DFT results

Compound, Symmetry, Theory, Calculated band gap E_g [eV], lab value
tetragonal LaVO4, I41/amd, DD-RSH-CAM with spin-orbit coupling, 6.2, "LaVO4 (monoclinic monazite, P21/c): band gap = 3.5 eV (powder)"